- Sn2Nb2O7 (space group C2/m): PBEsol computed band-gap energy 1.47 eV; vs expt.: Sn2Nb2O7 (pyrochlore, cubic, Fd-3m): band gap = 2.22 eV (powder, UV-vis diffuse reflectance)
- monoclinic Cs₃RbTl₂In₂Te₄ (space group Pm, monoclinic): evGW0@r2SCAN computed band-gap energy 1.98 eV